{"compound": "AlB2-type magnesium diboride", "space_group": "P6/mmm, no. 191", "expt.": "formation enthalpy = -55.66 kJ/mol (calorimetry)", "method": "r²SCAN+SOC", "ΔEf [eV per atom]": -0.18}
{"compound": "AlNaSbH", "space_group": "P6₃mc, no. 186", "system": "on the lattice of NaAlAsH", "method": "HSE", "calculated energy band gap [eV]": 1.54}
{"compound": "CaPAs", "space_group": "P2₁/m, no. 11", "method": "HSE", "calculated energy band gap [eV]": 0.00}
{"compound": "Mg₂BaPAs", "space_group": "P3m1, no. 156", "method": "GGA-PBEsol", "calculated energy band gap [eV]": 1.03}
{"compound": "Sn₂CuCa₃", "space_group": "P4/mmm, no. 123", "method": "BEEF-vdW", "ΔEf [eV per atom]": -0.44}
{"compound": "AlTi₆Sb₂", "space_group": "P-62m, no. 189", "method": "HSE", "density of states within about 0.2 eV of the Fermi energy [states/eV per atom]": 0.210}
{"compound": "Ti₂HfC₂N", "space_group": "P3m1, no. 156", "method": "MACE-MPA-0 (machine-learned potential)", "cell volume per atom [Å^3/atom]": 10.8}
{"compound": "RuCrTa₂", "space_group": "P4/mmm, no. 123", "method": "HSE", "Debye temperature from elastic constants [K]": 404.5}
{"compound": "GaCu₂Zr", "space_group": "P6₃/mmc, no. 194", "method": "MACE-MPA-0 (machine-learned potential)", "cell volume per atom [Å^3/atom]": 15.6}
{"compound": "IrTiGe", "space_group": "P-6m2, no. 187", "system": "-1.5% uniaxial strain along [0001]", "method": "v2-sregTM", "density of states within about 0.2 eV of the Fermi energy [states/eV per atom]": 0.635, "average vF [10⁵ m/s]": 4.458}
{"compound": "HfNb2Se6", "space_group": "P-31m", "method": "rVV10", "lowest zone-center optical phonon frequency (negative if imaginary) [cm^-1]": 76.86}
{"compound": "Ba₂SeTe", "space_group": "R-3m, no. 166", "system": "on the lattice of Pb2SeTe", "method": "GGA-PBEsol", "remark": "without LO-TO splitting", "highest optical phonon frequency at Γ [cm^-1]": 154}
{"compound": "Pb₂ClF₅", "space_group": "I4mm, no. 107", "method": "GGA-PBEsol", "ΔEf [eV per atom]": -1.87}
{"compound": "Al₂ZnW", "space_group": "I-4m2, no. 119", "method": "r²SCAN", "calculated energy band gap [eV]": 0.00}
{"compound": "chalcopyrite magnesium silicon nitride", "space_group": "I-42d, no. 122", "method": "PET-MAD-S 1.6 (machine-learned potential)", "cell volume per atom [Å^3/atom]": 10.6}
{"compound": "MgCd₃S₃Te", "space_group": "R3m, no. 160", "method": "GGA-PBEsol", "calculated min. direct gap [eV]": 1.020}
{"compound": "CsCuS", "space_group": "P63/mmc", "method": "GGA-PBEsol", "arithmetic mean of the Voigt and Reuss shear moduli [GPa]": 26.44, "Young's modulus (Voigt–Reuss–Hill average) [GPa]": 66.52, "c11 [GPa]": 101.2, "c12 [GPa]": 37.15, "c13 [GPa]": 17.68}
{"compound": "AlGa₄InNP₅", "space_group": "Cm, no. 8", "method": "GGA-PBEsol", "incompressibility [GPa]": 90}
{"compound": "layered perovskite Ta₂SrK₂O₇", "expt.": "volume = 14.42 Å³/atom (diffraction)", "method": "LDA", "cell volume per atom [Å^3/atom]": 13.7}
{"compound": "Ga₅InAs₃Sb₃", "space_group": "P3m1, no. 156", "system": "+2.4% biaxial strain in the (0001) plane", "method": "HSE", "calculated energy band gap [eV]": 0.19}
{"compound": "BeCd₄Te₅", "space_group": "R3m, no. 160", "system": "+1% uniaxial strain along [0001]", "method": "r²SCAN", "cell volume per atom [Å^3/atom]": 32.9}
{"compound": "VTa₂N₃", "space_group": "Ima2, no. 46", "method": "r²SCAN", "electron-phonon coupling strength λ": 0.126, "mean free path of electrons at room temperature [nm]": 23.42}
{"compound": "PtNiSb₂", "space_group": "P-3m1, no. 164", "method": "r²SCAN+rVV10", "cell volume per atom [Å^3/atom]": 18.7}
{"compound": "Zn₄Au", "space_group": "Immm, no. 71", "system": "on the lattice of AuAg4", "method": "MACE-MPA-0 (machine-learned potential)", "remark": "without LO-TO splitting", "highest optical phonon frequency at Γ [cm^-1]": 102}
{"compound": "perovskite bismuth indate", "space_group": "Pna2₁, no. 33", "system": "+1.2% biaxial strain in the (001) plane", "method": "r²SCAN", "lowest zone-center optical phonon frequency (negative if imaginary) [cm^-1]": 57.80, "mean high-frequency relative permittivity": 5.481, "directionally averaged long-wavelength refractive index": 2.341}
{"compound": "GaAsS4", "space_group": "I-4", "method": "LDA", "remark": "doubtful: it relaxed to a cell whose proportions differ from the given one's by over 8%", "ΔEf [eV per atom]": -0.36}
{"compound": "InCuSiO₄", "space_group": "Imma, no. 74", "method": "MACE-MPA-0 (machine-learned potential)", "arithmetic mean of the Voigt and Reuss shear moduli [GPa]": 49.23, "Young's modulus (Voigt–Reuss–Hill average) [GPa]": 130.6, "ν_VRH": 0.327, "longitudinal sound speed in the polycrystalline material [km/s]": 5.893, "transverse sound velocity vt of the polycrystalline aggregate [km/s]": 2.989, "Debye temperature from elastic constants [K]": 440.1}
{"compound": "GaTaSCl₄", "space_group": "C2, no. 5", "method": "HSE", "calculated min. direct gap [eV]": 3.121}
{"compound": "Sn₃WHf₂", "space_group": "R-3m, no. 166", "method": "GGA-PBEsol", "cell volume per atom [Å^3/atom]": 20.6}
{"compound": "Al₃RhRu₂", "space_group": "Cmmm, no. 65", "method": "OFR2", "density of states within about 0.2 eV of the Fermi energy [states/eV per atom]": 0.638}
{"compound": "PtHf₂S₆", "space_group": "P-3m1, no. 164", "method": "MACE-MPA-0+D3(BJ) (machine-learned potential)", "ΔEf [eV per atom]": -1.27}
{"compound": "NbReB₂", "space_group": "Amm2, no. 38", "method": "HSE", "incompressibility [GPa]": 335}